DFT results

HSE06 gives anti-CdCl2-type dicesium oxide (R-3m) a theoretical minimum direct energy gap of 2.92 eV and a theoretical E<sub>g</sub> (with SOC) of 2.26 eV. Experiment gives it a smallest direct gap of 2.2 eV (powder, 4.2 K, optical absorption) and a band gap of 2.0 eV (n-type).

HSE06 gives InTh<sub>2</sub>N<sub>3</sub> (P3m1) a theoretical minimum direct energy gap of 1.74 eV and a theoretical E<sub>g</sub> (with SOC) of 1.28 eV.